Simulation summary

We ran PBEsol on NaZnH3 (space group Pm-3m) and found that its lattice constant a is 3.635 Å.

When a Zn$_{\mathrm{Ir}}$ center in ThIr (space group Cmcm) (substituted fraction x = 1/12) is calculated with r2SCAN, the lattice constant a is 3.923 Å, the lattice constant b is 11.41 Å, the lattice constant c is 4.229 Å, the mean distance from the doped site to its 9 nearest neighbours is 3.061 Å and the change in volume per atom is 0.877 %.

We ran PBEsol on Zr$_2$AlN$_3$ (space group I4/mmm) and found that its lattice constant a is 3.134 Å, its lattice constant c is 13.30 Å, its density is 6.393 g/cm³, its mean distance to the nearest neighbour is 2.115 Å and its shortest distance between two atoms is 2.011 Å.

When Al substituting for Cr in CuCrS2 (space group R3m) (1 in 7) is calculated with r2SCAN, the lattice constant a is 3.521 Å, the lattice constant c is 18.28 Å, the mean distance from the doped site to its 7 nearest neighbours is 2.482 Å and the change in volume per atom is 0.177 %.

When ordered InP$_{0.8}$As$_{0.2}$ (space group Imm2) is calculated with PBE, the lattice constant a is 4.248 Å, the lattice constant b is 21.23 Å, the lattice constant c is 5.999 Å, the density is 4.745 g/cm³, the mean distance to the nearest neighbour is 2.588 Å and the shortest distance between two atoms is 2.579 Å.

When PtCoO$_2$ delafossite is calculated with LDA, the lattice constant a is 2.786 Å, the lattice constant c is 17.61 Å, the density is 12.03 g/cm³, the mean distance to the nearest neighbour is 1.898 Å and the mean distance from Pt to its 2 nearest neighbours is 1.978 Å. Experimentally, it has a = 2.82, c = 17.8 Å (delafossite).

When Cu$_2$NiSn (space group Cmcm) is calculated with PBE, the lattice constant a is 5.376 Å, the lattice constant b is 9.623 Å, the lattice constant c is 4.327 Å, the density is 9.036 g/cm³, the mean distance to the nearest neighbour is 2.588 Å and the shortest distance between two atoms is 2.531 Å.

When TiCrO$_4$ (space group Cmmm) is calculated with PBE, the lattice constant a is 6.450 Å, the lattice constant b is 6.482 Å, the lattice constant c is 2.935 Å, the density is 4.435 g/cm³, the mean distance to the nearest neighbour is 1.929 Å and the shortest distance between two atoms is 1.913 Å.